Computed values

crystal  symmetry  case  theory  mean atomic volume [Å^3/atom]  expt.
CdSnS2  R3m, #160  -0.75% uniaxial strain along [1-100]  PBE+D3(BJ)  26.8  -
zinc blende InSb  F-43m, #216  -1% biaxial strain in the (111) plane  DFT-PBE  36.0  unstrained InSb (F-43m): volume 33.85 Å³/atom (diffraction)
TmAu  Pm-3m, #221  -  PBE+D3+U  22.7  volume 21.73 Å³/atom (diffraction)
CdCl2-type CoCl2  -  -  vdW-DF-cx  18.9  volume 21.09 Å³/atom (diffraction)
ordered Ge0.5Si0.5O2  P2_1, #4  +0.8% biaxial strain in the (001) plane  DFT-PBEsol  15.0  -
RuBi2FeO6  C2/m, #12  -  vdW-DF-cx  12.2  -
Zr2AlC MAX phase  P6_3/mmc, #194  -  PET-OMAD-S (machine-learned potential)  16.9  -
Ti  Im-3m  -  GFN1-xTB (tight binding)  17.7  volume 17.68 Å³/atom (298 K, diffraction)